calcium zinc oxysulfide in P6$_{3}$mc, geometry: r2SCAN; HSE06 with spin-orbit coupling; calculated band gap 4.02 eV; vs experimental value: optical gap 4.5 eV (the peak of the host exciton's band, not its onset, at 10 K, by luminescence excitation spectroscopy, on a powder)